{"formula": "La3Fe2Ge4", "sg": "C2/m, monoclinic", "xc": "MACE-MPA-0 (machine-learned potential)", "average volume per atom [Å3/atom]": 22}
{"formula": "RbSr2BiO5", "sg": "Immm, orthorhombic", "xc": "r²SCAN", "average volume per atom [Å3/atom]": 17}
{"formula": "Sc2ZrPd", "sg": "P4/mmm", "case": "+0.5% biaxial strain in the (001) plane", "xc": "GGA-PBEsol", "average volume per atom [Å3/atom]": 20}
{"formula": "GeSiO4", "sg": "Fdd2", "case": "+3% uniaxial strain along [001]", "xc": "rigid-ion Morse (force field)", "average volume per atom [Å3/atom]": 15}
{"formula": "Ni3P2", "sg": "P-4m2, tetragonal", "xc": "r²SCAN", "average volume per atom [Å3/atom]": 12}
{"formula": "KYIn2Cl6", "sg": "R3, rhombohedral", "case": "ordered R3 structure with 40% unlike-atom pairs", "xc": "GGA-PBEsol", "average volume per atom [Å3/atom]": 32}
{"formula": "Nb4AgAlC2", "sg": "P-6m2", "xc": "GGA-PBEsol", "average volume per atom [Å3/atom]": 15}
{"formula": "Nb4Mn4Ni4Al3Ga", "sg": "P-43m, cubic", "xc": "MACE-MPA-0 (machine-learned potential)", "average volume per atom [Å3/atom]": 14}
{"formula": "Co2NbGe2", "sg": "I4/mmm, tetragonal", "xc": "PET-OMat-S (machine-learned potential)", "average volume per atom [Å3/atom]": 14}
{"formula": "CdPb4S3Se2", "sg": "I4/mmm, tetragonal", "xc": "LAK", "average volume per atom [Å3/atom]": 29}
{"formula": "Rb2NbBr6", "sg": "Fm-3m, cubic", "xc": "GGA-PBEsol", "average volume per atom [Å3/atom]": 32}
{"formula": "B2 TiRu", "sg": "Pm-3m", "case": "-0.5% uniaxial strain along [111]", "xc": "SCAN+rVV10", "average volume per atom [Å3/atom]": 14, "lab value": "unstrained TiRu (Pm-3m): volume = 14.47 Å³/atom (diffraction)"}
{"formula": "In4NPAs2", "sg": "P3m1, trigonal", "case": "under 2 GPa pressure", "xc": "GGA-PBEsol", "average volume per atom [Å3/atom]": 23}
{"formula": "Cd4MgIn3", "sg": "R-3m, rhombohedral", "xc": "HSE", "average volume per atom [Å3/atom]": 24}
{"formula": "ScAuSn", "sg": "Pnma", "xc": "PET-MAD-S 1.6 (machine-learned potential)", "average volume per atom [Å3/atom]": 21, "lab value": "ScAuSn (F-43m): volume = 22.04 Å³/atom (diffraction)"}
{"formula": "BeCd3S4", "sg": "I-42m, tetragonal", "case": "uniaxial strain ε = +1% along [110]", "xc": "PET-OMAD-S (machine-learned potential)", "average volume per atom [Å3/atom]": 22}